First-principles data

RuAl2 (Fddd, #70), under uniaxial strain of +1% in the [100] direction by DFT (PBEsol) (remark: without LO-TO splitting) -> highest-frequency Γ mode without LO–TO splitting 466 cm⁻¹
Sb3N5 (Imm2, #44) by r2SCAN meta-GGA -> calculated E_g^dir 0.649 eV
GeSiN2O (P21), -1.2% biaxial strain in the (001) plane by DFT (PBE) -> energy difference ΔE with respect to the unstrained lattice 2.963 meV per atom, mean in-plane stress (negative in compression) -3.029 GPa
LiPtAuGa (F-43m) by DFT (PBE) -> mean atomic volume 15.6 Å³/atom
FeCrO3 (R32, #155) by PBE+U -> maximum local spin moment 4.162 Bohr magnetons
CaMgFeH6 (F-43m), +0.75% biaxial strain in the (110) plane by DFT (PBEsol) (remark: without LO-TO splitting) -> highest-frequency Γ mode without LO–TO splitting 1806 cm⁻¹
HfZrN2 (P-6m2), +1.5% biaxial strain in the (10-10) plane by vdW-DF-C09 (remark: doubtful) -> mean Fermi velocity ⟨v_F⟩ 4.768 10⁵ m/s
ScLuTi2O6 (P-3m1, #164) by WC (remark: doubtful: it includes the strain energy of another functional's geometry) -> formation energy -3.36 eV/atom
CoSb6Te2 (P-62m, #189), under an applied pressure of 2 GPa by r2SCAN+SOC -> density of states at the Fermi energy 0.608 states/eV per atom
ordered Sn0.125Si0.875 (P-43m, #215) by GFN1-xTB (tight binding) -> mean atomic volume 23.0 Å³/atom
Ti2VTa2C5 (R-3m, #166), biaxially strained by -1.5% in the (0001) plane by r2SCAN meta-GGA -> mean atomic volume 10.1 Å³/atom
KMnBi (P4/nmm) by DFT (PBEsol) -> G_H 14.25 GPa, E_VRH 35.22 GPa, maximum local spin moment 3.856 Bohr magnetons, Poisson's ratio (Voigt–Reuss–Hill average) 0.236, longitudinal wave velocity of the polycrystalline aggregate 2.691 km/s [experimental value: ordered moment 4.5 μB (powder, for Mn, 8.5 K, neutron diffraction)]